Relaxed structures from a DFT study of P on Mg's site in MgF2 (P42/mnm)

They can include metastable forms and reference structures, such as a clean host or a free molecule. Learned potentials proposed many of the starting structures, and made any amorphous part.

A periodic cell (F52Mg25P, charge -5), relaxed in HSE06 with forces of up to 0.18 eV/Å left:
78
Lattice="9.2388 0 -3.0447 0 4.6194 -9.1341 4.6194 9.2388 0" pbc="T T T"
Mg 7.071 6.904 -10.754
F 8.413 10.115 -10.652
Mg 11.564 11.588 -10.663
F 10.106 12.953 -10.64
F 10.352 8.471 -10.464
F 7.734 5.276 -10.11
Mg 9.214 4.571 -9.239
Mg 4.419 4.754 -9.165
F 6.02 10.55 -9.169
F 2.588 5.374 -9.127
F 10.605 6.014 -9.062
F 3.167 7.839 -9.089
F 7.864 7.809 -9.137
Mg 4.576 9.178 -9.079
Mg 9.262 9.257 -9.121
F 10.586 10.713 -9.145
F 7.975 12.237 -9.113
F 12.525 12.3 -9.076
F 5.731 6.193 -9.03
F 5.553 3.857 -7.735
Mg 2.113 6.713 -7.737
F 8.151 9.965 -7.663
F 12.919 10.161 -7.662
F 8.339 5.515 -7.599
Mg 6.895 6.871 -7.644
F 10.218 8.376 -7.61
F 3.727 10.138 -7.587
Mg 6.898 11.502 -7.637
Mg 11.523 11.518 -7.588
F 5.56 8.353 -7.55
F 5.597 12.835 -7.451
F 3.799 5.68 -7.218
F 10.122 10.911 -6.452
F 10.622 6.123 -6.203
F 3.246 3.151 -6.102
F 7.811 3.296 -6.134
Mg 4.694 4.523 -6.075
Mg 9.296 4.644 -6.149
F 7.911 7.76 -6.145
F 3.238 7.858 -6.054
Mg 9.253 9.241 -6.137
F 6.054 10.584 -6.074
F 6.148 5.912 -6.049
Mg 4.621 9.215 -5.981
F 11.962 9.998 -5.312
F 10.529 4.024 -4.83
F 5.654 8.239 -4.696
Mg 2.318 2.26 -4.569
F 5.522 3.607 -4.623
F 0.933 3.694 -4.599
F 8.419 5.493 -4.593
Mg 11.572 6.842 -4.587
Mg 2.441 6.949 -4.583
Mg 6.997 6.898 -4.566
F 10.117 8.235 -4.646
F 8.321 10.054 -4.614
F 3.765 5.446 -4.512
Mg 7.165 2.431 -4.419
P 9.277 1.817 -3.239
F 1.384 1.35 -3.116
F 6.034 1.44 -3.098
F 3.285 3.162 -3.136
Mg 9.339 4.349 -3.076
F 6.043 5.987 -3.083
F 7.972 7.748 -3.074
F 12.344 7.74 -3.096
Mg 9.37 9.197 -3.122
Mg 4.732 4.503 -3.016
F 10.614 5.956 -3.031
F 3.352 7.695 -3.006
F 7.268 3.798 -2.927
Mg 4.519 9.464 -2.219
F 3.857 1.016 -1.857
F 5.704 8.157 -1.649
Mg 2.231 2.193 -1.469
F 3.738 5.448 -1.531
Mg 7.006 6.841 -1.544
F 5.424 3.605 -1.403

A periodic cell (F52Mg25P, charge -5), relaxed in DD-RSH-CAM with forces of up to 0.16 eV/Å left:
78
Lattice="9.2388 0 -3.0447 0 4.6194 -9.1341 4.6194 9.2388 0" pbc="T T T"
Mg 7.047 6.912 -10.732
Mg 11.528 11.545 -10.663
F 10.098 12.949 -10.651
F 8.39 10.119 -10.627
F 10.315 8.472 -10.442
F 7.796 5.367 -10.051
Mg 9.213 4.565 -9.202
Mg 4.425 4.743 -9.164
F 6.011 10.582 -9.16
F 2.683 5.487 -9.124
F 10.615 6.019 -9.056
F 7.817 7.83 -9.123
F 3.164 7.896 -9.081
Mg 4.576 9.207 -9.082
Mg 9.241 9.257 -9.113
F 10.583 10.699 -9.15
F 7.91 12.28 -9.126
F 12.457 12.331 -9.097
F 5.731 6.165 -9.011
F 5.495 3.834 -7.715
Mg 2.14 6.736 -7.72
F 8.159 9.989 -7.671
F 12.945 10.193 -7.712
F 8.343 5.508 -7.567
Mg 6.89 6.866 -7.643
F 5.541 8.351 -7.569
F 10.165 8.351 -7.621
F 3.73 10.133 -7.579
Mg 6.905 11.503 -7.623
Mg 11.523 11.507 -7.598
F 0.998 3.572 -7.358
F 3.778 5.675 -7.159
F 10.163 10.831 -6.486
F 10.61 6.108 -6.202
Mg 9.231 9.225 -6.153
F 3.27 3.129 -6.085
F 7.791 3.289 -6.148
Mg 4.69 4.533 -6.055
Mg 9.289 4.628 -6.14
F 6.151 5.914 -6.058
F 7.895 7.754 -6.15
F 6.079 10.571 -6.069
F 3.229 7.872 -6.006
Mg 4.63 9.204 -5.993
F 12.039 10.045 -5.325
F 10.529 4.024 -4.858
F 5.667 8.215 -4.748
F 10.119 8.25 -4.66
Mg 2.337 2.266 -4.579
F 5.537 3.622 -4.621
F 0.917 3.689 -4.589
F 8.406 5.458 -4.594
Mg 11.546 6.821 -4.596
Mg 2.415 6.936 -4.575
Mg 6.995 6.88 -4.577
F 8.348 10.056 -4.63
F 3.777 5.444 -4.493
Mg 7.171 2.43 -4.41
P 9.338 1.822 -3.261
F 1.439 1.376 -3.13
F 6.061 1.427 -3.086
F 3.306 3.159 -3.147
Mg 9.341 4.351 -3.068
F 6.071 5.964 -3.088
F 7.976 7.722 -3.101
F 12.277 7.669 -3.087
Mg 9.377 9.19 -3.142
Mg 4.732 4.509 -3.017
F 10.582 5.919 -3.035
F 3.278 7.683 -3.003
F 7.268 3.746 -2.901
Mg 4.574 9.521 -2.245
F 3.872 0.985 -1.891
F 5.712 8.159 -1.747
Mg 6.997 6.848 -1.555
Mg 2.284 2.221 -1.479
F 3.739 5.454 -1.542
F 5.399 3.628 -1.399

A periodic cell (F52Mg25P, charge -2, atomic moments summing to 0.5 μB), relaxed in r2SCAN with forces of up to 0.31 eV/Å left:
78
Lattice="9.2388 0 -3.0447 0 4.6194 -9.1341 4.6194 9.2388 0" pbc="T T T"
F 11.779 13.235 -11.521
Mg 6.934 6.96 -10.652
F 8.396 10.162 -10.655
F 10.161 8.37 -10.648
Mg 11.443 11.548 -10.567
F 9.814 12.729 -10.491
F 8.389 5.845 -10.356
Mg 9.233 4.657 -9.173
F 1.504 6.083 -9.176
F 6.066 10.586 -9.155
Mg 4.507 4.648 -9.099
F 5.955 6.026 -9.132
F 10.649 6.076 -9.089
F 3.244 7.874 -9.131
F 7.732 7.974 -9.083
Mg 9.232 9.217 -9.117
Mg 4.593 9.276 -9.142
F 10.645 10.59 -9.057
F 7.765 12.466 -9.076
F 12.422 12.469 -9.08
F 12.968 10.181 -7.652
F 5.512 3.724 -7.633
F 8.332 5.574 -7.59
Mg 2.243 6.886 -7.646
Mg 6.907 6.931 -7.631
F 5.494 8.329 -7.617
F 10.128 8.322 -7.599
F 8.344 10.143 -7.61
F 3.676 10.172 -7.587
Mg 6.941 11.52 -7.583
Mg 11.557 11.565 -7.57
F 3.708 5.543 -7.548
F 1.246 3.696 -7.094
F 7.765 3.354 -6.112
Mg 4.634 4.598 -6.087
Mg 9.247 4.648 -6.104
F 6.023 6.016 -6.096
F 10.654 6.04 -6.12
F 7.829 7.845 -6.104
F 3.206 7.854 -6.135
Mg 4.607 9.234 -6.095
Mg 9.232 9.252 -6.073
F 6.089 10.529 -6.068
F 10.58 10.692 -6.096
F 3.419 3.072 -6.018
F 8.301 1.119 -4.872
Mg 11.642 6.945 -4.657
Mg 2.322 2.306 -4.585
Mg 6.945 2.351 -4.566
F 5.571 3.742 -4.574
F 10.176 3.756 -4.592
F 3.723 5.51 -4.578
F 8.364 5.557 -4.58
Mg 2.321 6.933 -4.614
Mg 6.928 6.935 -4.571
F 5.522 8.307 -4.614
F 10.182 8.324 -4.607
F 0.913 3.713 -4.501
F 8.343 10.094 -4.522
F 3.233 7.857 -3.218
P 13.303 8.224 -3.225
F 1.437 1.409 -3.097
F 5.969 1.497 -3.055
F 3.254 3.192 -3.065
Mg 4.651 4.581 -3.064
Mg 9.28 4.629 -3.063
F 6.098 5.931 -3.068
F 10.681 6.065 -3.057
F 7.938 7.774 -3.116
F 7.821 3.303 -3.046
Mg 9.327 9.188 -3.014
Mg 4.632 9.266 -3.034
F 5.711 8.228 -1.865
F 3.745 0.924 -1.558
F 3.675 5.414 -1.61
Mg 2.298 2.29 -1.534
F 5.531 3.716 -1.511
Mg 7.013 6.921 -1.535
